{"compound": "Ruddlesden-Popper Ba2ZrO4", "space_group": "I4/mmm", "system": "+1% uniaxial strain along [001]", "measured": "unstrained Ba2ZrO4 (I4/mmm): volume = 17.16 Å³/atom (diffraction)", "method": "PET-MAD-S 1.6 (machine-learned potential)", "volume [Å³/atom]": 17}
{"compound": "Zn3STe2", "space_group": "#21", "system": "-0.75% (001) biaxial strain", "method": "DFT (r2SCAN)", "volume [Å³/atom]": 23}
{"compound": "AuInSn", "space_group": "P4mm", "system": "at 4 GPa", "method": "MACE-MPA-0 (machine-learned potential)", "volume [Å³/atom]": 23}
{"compound": "AgNi8In3", "space_group": "R3m", "system": "+1.5% biaxial strain in the (10-10) plane", "method": "DFT (r2SCAN)", "volume [Å³/atom]": 13}
{"compound": "C6H14N2Te10", "space_group": "P-1", "method": "r2SCAN+D4", "volume [Å³/atom]": 18}
{"compound": "Nb8Re", "space_group": "#139", "method": "GFN1-xTB (tight binding)", "volume [Å³/atom]": 18}
{"compound": "BaAgBr6", "space_group": "#166", "method": "DFT (r2SCAN)", "volume [Å³/atom]": 32}
{"compound": "TaTiNi2", "space_group": "P4/mmm", "method": "PET-OMat-S (machine-learned potential)", "volume [Å³/atom]": 14}
{"compound": "Co2TaN3", "space_group": "#12", "method": "SevenNet-0 (machine-learned potential)", "volume [Å³/atom]": 9}
{"compound": "Cr4Fe2AlGa", "space_group": "#59", "system": "-2% (010) biaxial strain", "method": "DFT (r2SCAN)", "volume [Å³/atom]": 11}
{"compound": "PdTaF6", "space_group": "#225", "method": "DFT (r2SCAN)", "volume [Å³/atom]": 20}
{"compound": "TiPd2Ag4", "space_group": "C2/m", "system": "+0.5% uniaxial strain along [010]", "method": "DFT (r2SCAN)", "volume [Å³/atom]": 16}